compound  symmetry  method  result  measured
Mg7In2  P-31m  r2SCAN  lattice constant a 5.522 Å; lattice constant c 7.745 Å  -
ZrTiSi  I4/mmm  r2SCAN  lattice constant a 3.778 Å; lattice constant c 14.76 Å; density 5.271 g/cm³; mean distance to the nearest neighbour 2.710 Å; shortest distance between two atoms 2.672 Å  -
AsO2  Pnma  HSE06+D3  lattice constant a 8.751 Å; lattice constant b 5.249 Å; lattice constant c 7.317 Å; density 4.226 g/cm³; mean distance to the nearest neighbour 1.704 Å; mean spacing of the layers 4.375 Å  a = 8.597, b = 5.235, c = 7.269 Å (diffraction, on the paper's own axes)
Ag2PbSnCl6  R3  PBEsol  lattice constant a 7.111 Å; lattice constant c 18.28 Å  -